Simulation summary

hexagonal RbCdP (space group P6<sub>3</sub>/mmc, hexagonal), on the lattice of KCdP by r2SCAN meta-GGA (remark: without LO-TO splitting) -> maximum zone-center phonon frequency (no LO-TO splitting) 282 cm⁻¹
wurtzite GaN (space group P63mc), +2% biaxial strain in the (10-10) plane by GAM (remark: without LO-TO splitting) -> maximum zone-center phonon frequency (no LO-TO splitting) 608 cm⁻¹; vs observed: unstrained GaN (P63mc): highest zone-centre phonon = 692 cm⁻¹ (300 K, inelastic x-ray scattering)